First-principles data

compound  space group  case  method  result  lab value
Au$_{3}$Cs$_{5}$O$_{2}$  Pbam, No. 55  -  r2SCAN+rVV10  enthalpy of formation -0.83 eV atom⁻¹  -
Co$_{2}$NiSi$_{5}$Sr$_{2}$  P4mm, No. 99  -  r2SCAN meta-GGA  cell volume per atom 16.7 Å³ per atom  -
Heusler Rh2CuSn  Fm-3m  -  r2SCAN meta-GGA  B$_{0}$ 200 GPa  -
As$_{2}$Au$_{15}$Ba$_{2}$  C2/m, No. 12  treated as non-magnetic  r2SCAN meta-GGA  cell volume per atom 21.1 Å³ per atom  -
Cu$_{4}$NaS$_{4}$  P-3m1, No. 164  -  r2SCAN meta-GGA  cell volume per atom 17.3 Å³ per atom  -
BGdOs$_{3}$  P6$_{3}$/mmc, No. 194  -  r2SCAN meta-GGA  magnetic moment 1.31 Bohr magnetons per atom  -
Cs$_{2}$HgI$_{4}$  P2$_{1}$/m, No. 11  -  GGA-PBE  cell volume per atom 54.1 Å³ per atom  Cs2HgI4 (P21): volume 50.80 Å³/atom (diffraction)
AlInS$_{4}$Si  I-4, No. 82  -  HSE06 hybrid DFT  computed energy band gap 3.27 eV  -
Li$_{2}$O$_{7}$V$_{3}$  P1, No. 1  -  r2SCAN meta-GGA  largest site-resolved magnetic moment 0.79 μ_B; magnetisation μ$_{0M}$ 0.00 T; min(E$_{non}$-FM) − E$_{FM}$ -8 meV per magnetic atom  -
F$_{3}$O$_{5}$P$_{3}$  Cm, No. 8  -  r2SCAN+D4  theoretical density 2.23 g/cm³; E$_{hull}$ (compound itself excluded from the hull) 53 meV/atom  -
BiK$_{3}$O$_{4}$  P-1, No. 2  -  r2SCAN meta-GGA  theoretical density 4.28 g/cm³; E$_{hull}$ (compound itself excluded from the hull) -49 meV/atom; atomisation energy per atom 3.46 eV atom⁻¹  -
UPd2Si2  I4/mmm  -  GGA-PBE  enthalpy of formation -0.63 eV atom⁻¹  -